Simulation summary

r²SCAN+rVV10 predicts that InScNa2Br6 (C2/m) has a mean atomic volume of 29.2 Å³ per atom.
r2SCAN gives SmCl2F (C2/c) a mean atomic volume of 21.9 Å³ per atom.
PBE predicts that Ba2OTe2 (Immm) has a mean atomic volume of 33.7 Å³ per atom.
r2SCAN gives SnPt2Gd (P6_3/mmc) a mean atomic volume of 20.5 Å³ per atom. Experiment gives it a volume of 20.15 Å³/atom (diffraction).
r²SCAN+rVV10 predicts that Bi2O3 (Pnma) has a mean atomic volume of 17.0 Å³ per atom. Experimentally, Bi2O3 (P-421c) has a volume of 16.91 Å³/atom (diffraction).
HSEsol gives GaTlSe2 (I-4m2) a mean atomic volume of 25.4 Å³ per atom. Experiment gives GaTlSe2 (I4/mcm) a volume of 26.01 Å³/atom (diffraction).
r2SCAN predicts that PtC2N2 (Cmmm) has a mean atomic volume of 17.9 Å³ per atom.
r²SCAN+rVV10 predicts that NaSbS2 (Pm) has a mean atomic volume of 23.5 Å³ per atom. As measured, NaSbS2 (P-1) has a volume of 23.95 Å³/atom (diffraction).
r2SCAN gives EuNaSe2 (R-3m) a mean atomic volume of 27.0 Å³ per atom.
r²SCAN+D4 gives NH4PBr3Cl (P-1) a mean atomic volume of 20.4 Å³ per atom.
r²SCAN+rVV10 predicts that AlZn2RbAs3 (P4_2/mmc) has a mean atomic volume of 24.0 Å³ per atom.
r2SCAN gives CuPt2Mn3Sb3 (Imm2) a mean atomic volume of 19.6 Å³ per atom.